Measurements on TcBr3 (Pmmn) find a volume of 26.39 Å³/atom (149 K, diffraction). Calculations on technetium tribromide (No. 148) with r²SCAN+rVV10 yield an average volume per atom of 27 Å3/atom.
Calculations on ordered Sr1.25Ca0.75Si (No. 6) with DFT (r2SCAN) yield a formation energy of -0.5 eV/atom.
Calculations on SnBrCl (No. 62) with hybrid DFT (HSE06) yield a theoretical E_gap of 3.4 eV.
Calculations on CsTl4F5 (No. 85) with DFT (PBE) yield a theoretical E_gap of 3.6 eV.
Calculations on MnOsIr3 (No. 8) with DFT (r2SCAN) yield an average volume per atom of 14 Å3/atom.
In the lab, SrTa2O6 (Pnma) shows a volume of 13.12 Å³/atom (diffraction). Calculations on strontium metatantalate (No. 123) with DFT (PBE) yield an average volume per atom of 14 Å3/atom.
Calculations on Ca2Lu3P4 (No. 166) with r²SCAN+rVV10 yield a magnetization M of 0.0 Bohr magnetons per atom.
With r²SCAN+rVV10, by a search for non-collinear orders, we obtain for MgMnVTe3 (No. 188) a net magnetisation with non-collinear spins allowed of 0.00 μB per formula unit.
Experimentally, MgSeO4(H2O)1 (phase not stated) has a formation enthalpy of -1294.4 kJ/mol (298 K). Calculations on kieserite-type MgSeO4·H2O (C2/c) with DFT (r2SCAN) yield a formation energy of -1.4 eV/atom.
With DFT (r2SCAN), we obtain for PaTc3C (No. 221) a formation energy of -0.3 eV/atom.
As measured, BaCoS2 (P4/nmm) has an ordered moment of 3 μB (for Co, roughly, by neutron diffraction, on a powder). With r²SCAN+rVV10, we obtain for BaCoS2 (No. 63) a site magnetic moment (max.) of 2.15 Bohr magnetons, a volume magnetization μ0M of 0.00 T and an E(lowest non-FM order) − E(FM) of -218 meV per magnetic atom.
Calculations on nickel perchlorate (No. 148) with r²SCAN+rVV10 yield a density of 3.16 g/cc, an energy above the convex hull of competing phases of 160 meV atom⁻¹ and a crystal binding energy relative to isolated atoms of 2.95 eV/atom.
Calculations on Zr8B3 (No. 139) with DFT (r2SCAN) yield a density of 5.80 g/cc, an energy above the convex hull of competing phases of 237 meV atom⁻¹, a crystal binding energy relative to isolated atoms of 6.02 eV/atom and a DOS(EF) of 0.86 per eV per atom.
Calculations on AgBa2ScO4 (No. 123) with DFT (r2SCAN) yield a magnetization M of 0.0 Bohr magnetons per atom.
With hybrid DFT (HSE06), we obtain for MnFeBO4 (Pnma) a theoretical E_gap of 2.2 eV.
With DFT (PBE), we obtain for CsHoTe2 (I-42d) (remark: 4f levels left out) a theoretical E_gap of 2.5 eV.